Calculated properties

r²SCAN gives Li2WO4 in P21/c a cell volume per atom of 10.4 Å^3/atom. When Li2WO4 (C2/c) is measured, the volume is 10.36 Å³/atom (diffraction).
GGA-PBEsol gives HfRhGe in P6̄2m, hexagonal a density of 12.22 g/cm³ and a density of states at the Fermi energy of 0.69 per eV per atom.
HSE predicts that Zn₂NCl in Ima2, orthorhombic has a calculated bandgap energy of 3.26 eV. As measured, Zn2NCl (Pna21) has a band gap of 3.21 eV.
PBE with spin-orbit coupling, by independent particles and with the shift to HSE06's gap gives TlAcTe₂ in R3̄m, rhombohedral (gap: HSE06, wavelength: 589, thickness: 500) a high-frequency dielectric constant in the independent-particle approximation with spin-orbit coupling of 8.80.